Calculated properties

With DFT (PBE), we obtain for TaW3N4 [Amm2, No. 38] a D(E) averaged from about 0.2 eV below to about 0.2 eV above E_F of 0.475 states/eV per atom.
With DFT (PBE), we obtain for VN [P-62m] a ρ_calc of 5.769 g/cm³, a ⟨d_NN⟩ of 1.933 Å, a lattice parameter along the a axis of 4.914 Å, a lattice parameter c of 2.682 Å and a minimum pair distance r_min around V sites of 1.881 Å. When VN (face-centred cubic, Fm-3m) is measured, the density is 6.13 g/cm³.
With PET-OMat-S (machine-learned potential), we obtain for CuCrS2 [R3m, No. 160] (+1% (0001) biaxial strain) a strain-induced change in total energy of 1.551 meV atom⁻¹ and an average of the two in-plane principal stresses (tension taken as positive) of 1.479 GPa.
Calculations on K4SnS4 [P-43m, No. 215] with rSCAN yield a theoretical E_gap of 2.16 eV.
Calculations on a sheet of MoSe2 with revPBE yield an electron affinity (EA) of 3.86 eV.
With DFT-LDA, we obtain for Ti6TaVC4 [Cm] (at 9 GPa) a D(E) averaged from about 0.4 eV below to about 0.4 eV above E_F of 0.632 states/eV per atom.
Calculations on MgCdHF3 [Cmcm] (+1.5% biaxial strain in the (001) plane) with DFT (PBEsol) yield an effective mass of electrons of 1.02 m_e.
Calculations on Sn3Si5Ge8 [Pmm2, No. 25] with PW91 yield a mean atomic volume of 25.3 A^3/atom.
With PET-MAD-S 1.6+D3(BJ) (machine-learned potential), we obtain for CaF2 [Fm-3m, No. 225] (-0.5% (001) biaxial strain) a mean atomic volume of 13.3 A^3/atom. In experiments on unstrained CaF2 (Fm-3m), the volume is 13.59 Å³/atom (298 K, diffraction).
Calculations on Y2GeSnO7 [Cm, No. 8] ((010)-plane biaxial strain: -2.25%, cell clamped out of plane) with optB88-vdW yield an effective mass of electrons of 0.46 m_e.
Calculations on La2ZnTiO6 [Fm-3m] with DFT (PBEsol) yield a lattice parameter along the a axis of 7.822 Å, a ρ_calc of 6.761 g/cm³ and a ⟨d_NN⟩ of 2.091 Å.
With DFT (PBEsol), we obtain for Ni4TiAl3 [Im-3m, No. 229] a D(E) averaged from about 0.2 eV below to about 0.2 eV above E_F of 0.605 states/eV per atom, a polycrystalline shear modulus in the Voigt-Reuss-Hill approximation of 78.39 GPa, a Young's modulus E in the Hill approximation of 204.6 GPa, an elastic modulus C11 of 233.0 GPa, an elastic modulus C12 of 145.6 GPa and an elastic modulus C44 of 115.8 GPa.
Calculations on L12-ordered Fe3Pt (uniaxial [001] strain of -2%) with TPSS yield a net magnetic moment μ of 2.08 μB/atom. In experiments on unstrained Fe0.75Pt0.25 (alloy, Fm-3m), the saturation moment per atom is 2.27 μB (experiment).
Calculations on scheelite-type KTcO4 with DFT (PBE) yield a mean atomic volume of 18.3 A^3/atom. Experiment gives it a volume of 16.99 Å³/atom (diffraction).
With DFT-LDA, we obtain for B3 ZnO (-4.5% (110) biaxial strain) a mean atomic volume of 10.9 A^3/atom. In the lab, unstrained ZnO (P63mc) shows a volume of 11.90 Å³/atom (298 K, diffraction).
Calculations on SnPbGe2 [R3m] (+1% uniaxial strain along [0001], other dimensions held) with DFT (PBE) yield a D(E) averaged from about 0.2 eV below to about 0.2 eV above E_F of 0.132 states/eV per atom, a strain-induced change in total energy of 0.679 meV atom⁻¹ and a uniaxial stress σ (positive in tension) of 0.766 GPa.
Calculations on LaScO3 [C2/m, No. 12] (under 12 GPa) with CHGNet 0.3.0 (machine-learned potential) yield a mean atomic volume of 13.1 A^3/atom. As measured, LaScO3 (Pnma) at ambient pressure has a volume of 13.31 Å³/atom (diffraction).
With DFT (PBEsol), we obtain for Cr3NbN4 [P4/mmm, No. 123] a D(E) averaged from about 0.2 eV below to about 0.2 eV above E_F of 0.660 states/eV per atom, a spin polarisation of the electronic states near the Fermi level of 44.45 % and a largest on-site spin moment of 2.361 Bohr magnetons.
With DFT (PBE), we obtain for WMn3Co4P4 [Pm, No. 6] (+0.75% (100) biaxial strain) a lattice parameter along the a axis of 5.847 Å, a lattice constant b of 3.531 Å, a lattice parameter c of 6.778 Å, a ρ_calc of 8.403 g/cm³, a ⟨d_NN⟩ of 2.283 Å and a distance from cobalt to the closest atom in its first coordination shell of 2.186 Å.
With PBEsol+D3, we obtain for CO2 [P3121] a structural energy difference relative to the P41212 form of 78.61 meV atom⁻¹.
Calculations on a sheet of HfSeTe (biaxially strained in plane by +3%) with r2SCAN meta-GGA (remark: doubtful) yield an ionisation energy of 5.31 eV.
Calculations on Ga5AlP6 [Cm, No. 8] ([001]–[010] shear strain: +0.75%) with DFT (PBE) yield a theoretical E_gap of 1.61 eV.
With SevenNet-0 (machine-learned potential), we obtain for VO2 [I4/mmm, No. 139] (uniaxial [001] strain of +1%) a strain-induced change in total energy of 0.277 meV atom⁻¹ and a uniaxial stress σ (positive in tension) of 0.358 GPa.
Calculations on NaLiO [F-43m] with GW (G0W0@PBE) yield a theoretical E_gap of 4.89 eV.